First-principles data

compound	space group	case	theory	remark	volume [Å³ per atom]	observed
Hg3Mg2Zn2Se7	P1	-	GGA-PBEsol	-	26.0	-
ZrNbN2	P-6	-	PET-MAD-S 1.6 (machine-learned potential)	-	12.3	-
MgScZr	I4mm	-	PET-MAD-S 1.6 (machine-learned potential)	-	23.5	-
Pb3Ge2Se2Te3	Imm2	-	PET-MAD-S 1.6 (machine-learned potential)	-	30.7	-
Y3Au2Ga	P4/mmm	-	LDA	-	21.6	-
sylvanite AuAgTe4	-	-	PET-OMAD-S (machine-learned potential)	-	26.4	volume = 27.81 Å³/atom (diffraction)
TiSi2Se6	P-31m	-	MACE-MPA-0 (machine-learned potential)	-	21.1	-
Ru3Pt2Ni	P4/mmm	-0.75% biaxial strain in the (100) plane	mBEEF	-	13.1	-
RhTaO4	Cmmm	-	MS-PBEl	-	11.4	-
BaSrPdGa	R3m	at 4 GPa	PET-OMAD-S (machine-learned potential)	-	29.4	-
PbSnO3	R3m	-	r2SCAN+rVV10	-	13.7	PbSnO3 (Fd-3m): volume = 15.39 Å³/atom (diffraction)
ScPt2Sn	P4/mmm	-	LDA	-	17.1	ScPt2Sn (Fm-3m): volume = 17.28 Å³/atom (diffraction)
Sc2HfTe4	Cmmm	-1% biaxial strain in the (001) plane	GGA-PBEsol	-	26.3	-
ordered ScAl0.25Ga0.75	Cm	at 5 GPa	r²SCAN	-	18.6	-
KYSe2	P-3m1	-	HSE	-	29.5	-
BaSr2O3	Immm	-	r²SCAN	-	18.5	-
RuPd5GeSi2	Amm2	-	r²SCAN	-	14.5	-
Al4NPAs2	P-42m	+1% biaxial strain in the (001) plane	MS2	-	18.6	-
InAl7N5P3	Pm	-	r²SCAN	-	14.3	-
ordered Sc0.4In0.2Ga0.4N	C2/m	-	r²SCAN	-	10.9	-
K2PbGeBr6	R3	at 3 GPa	PET-MAD-S 1.6 (machine-learned potential)	doubtful	31.4	-
SrNiAuAg	R3m	-	GGA-PBEsol	-	22.0	-
ordered Zr4Zn0.5Cd0.5Ga	P422	-	r²SCAN	-	20.8	-
ZrSnPtS4Se2	Cm	-	rVV10	-	23.8	-